First-principles data

## cubic MnAl (manganese aluminum) in No. 221, under biaxial strain of -0.8% in the (110) plane
DFT-PBEsol results
lowest optical phonon at the zone centre (negative if imaginary): 343.4 cm⁻¹

## Hf3Si4C7 in R3m
DFT-r2SCAN results
remark: doubtful
hole mass (harmonic mean over directions): 2.426 m_e

## orthorhombic LaMn2Ge2N in No. 65
DFT-PBEsol results
transverse speed of sound in a polycrystal: 3.333 km/s
elastic Debye temperature: 448.3 K

## tetragonal InHCl in No. 139
HISS results
remark: without LO-TO splitting
highest zone-center phonon frequency: 4465 cm⁻¹

## rhombohedral Zr2CO in No. 166, -1% strain applied along the [0001] axis
DFT-HSE06 results
calculated band gap: 0.00 eV

## rhombohedral ScIn2AlN4 in No. 160, under biaxial strain of +2% in the (0001) plane
GW (G0W0 from PBEsol) results
calculated smallest direct gap: 2.375 eV

## rhombohedral TaNb2Au6 in No. 166, P = 6 GPa
DFT-r2SCAN results
lowest optical phonon at the zone centre (negative if imaginary): 53.62 cm⁻¹

## rhombohedral BaPt3 in No. 166, -4.5% strain applied along the [11-20] axis
MACE-MPA-0 (machine-learned potential) results
remark: without LO-TO splitting
highest zone-center phonon frequency: 190 cm⁻¹

## MoP in Cmcm
AM05 results
density of states within about 0.2 eV of the Fermi level: 0.590 states/eV per atom
mean Fermi velocity: 5.078 10⁵ m/s

## monoclinic B2ClBr5 in No. 6, P = 2 GPa
rVV10 results
calculated band gap: 3.19 eV

## zincblende magnesium telluride
MACE-MPA-0+D3(BJ) (machine-learned potential) results
volume: 32.8 Å³ per atom
measured: MgTe (P63mc): volume = 33.00 Å³/atom (diffraction)

## PtZr3SSe7 in P3m1
r²SCAN+D3(BJ) results
formation energy: -1.33 eV per atom